{"compound": "ZnMgSSe", "space_group": "P3m1", "system": "at 3 GPa", "method": "GGA-PBEsol", "volume [Å³/atom]": 21}
{"compound": "CsCl-type ZnY", "measured": "volume 22.56 Å³/atom (diffraction)", "method": "GGA-PBEsol", "volume [Å³/atom]": 22}